{"formula": "Na₂GeCl₆", "sg": "No. 225", "xc": "r²SCAN+rVV10", "formation energy [eV per atom]": -1.46}
{"formula": "Li2CrO3", "sg": "P-1", "xc": "r²SCAN+U", "largest atomic moment [μB]": 1.55, "magnetisation [T]": 0.00, "lead of parallel spins over the best other order [meV per magnetic atom]": -34}
{"formula": "RbScS₂", "sg": "No. 166", "xc": "HSE06", "calculated band gap [eV]": 2.77}
{"formula": "NaNdTe₂", "sg": "No. 227", "xc": "PBE", "volume [Å³ per atom]": 33.8}
{"formula": "WO3", "sg": "R3", "xc": "r²SCAN+rVV10", "formation energy [eV per atom]": -2.32, "experimental value": "WO3 (P21/c): formation enthalpy -842.9 kJ/mol"}
{"formula": "Ba5Nb2O9(O2)", "sg": "C2", "xc": "r²SCAN", "density [g/cm³]": 6.15, "cohesive energy [eV/atom]": 5.97}
{"formula": "Nb₂Os", "sg": "No. 139", "xc": "r²SCAN", "formation energy [eV per atom]": -0.23}
{"formula": "LiLa(SO4)2", "sg": "P-3m1", "xc": "r²SCAN", "density [g/cm³]": 3.64, "energy above competing phases [meV/atom]": 12, "cohesive energy [eV/atom]": 5.06}
{"formula": "La2Pt2H", "sg": "Amm2", "case": "no spin", "xc": "r²SCAN", "density [g/cm³]": 10.80, "cohesive energy [eV/atom]": 5.36, "states at Fermi level [per eV per atom]": 0.395}
{"formula": "Na4CuMn5O10", "sg": "C2/m", "xc": "r²SCAN", "volume [Å³ per atom]": 10.9}
{"formula": "Ta₅PdSi₂", "sg": "No. 140", "xc": "r²SCAN", "density [g/cm³]": 13.66, "energy above competing phases [meV/atom]": 105, "cohesive energy [eV/atom]": 7.10, "states at Fermi level [per eV per atom]": 0.72}
{"formula": "CsCaCl₃", "sg": "No. 63", "xc": "PBE", "calculated band gap [eV]": 5.18}
{"formula": "FePd2Te2", "sg": "Ibam", "case": "no spin", "xc": "r²SCAN", "density [g/cm³]": 9.48, "cohesive energy [eV/atom]": 3.59, "states at Fermi level [per eV per atom]": 0.541}
{"formula": "A15 Nb₃Ga", "xc": "PBE", "net magnetic moment [μB per atom]": 0.00}
{"formula": "Rb₃CrF₆", "sg": "No. 225", "xc": "r²SCAN+U+rVV10", "density [g/cm³]": 3.89, "energy above competing phases [meV/atom]": 14}
{"formula": "K2PdBrF3", "sg": "Pmc21", "xc": "r²SCAN+rVV10", "formation energy [eV per atom]": -2.13}